## YIr2B2 [Fddd]
DFT (r2SCAN) results
D_calc: 11.29 g/cm3
average nearest-neighbor distance ⟨d_NN⟩: 2.245 Å
lattice parameter a: 5.815 Å
cell parameter along the b axis: 9.287 Å
mean distance between the yttrium site and the 24 closest atoms: 3.347 Å
measured: a = 5.751, b = 9.247, c = 10.832 Å (diffraction, on the paper's own axes)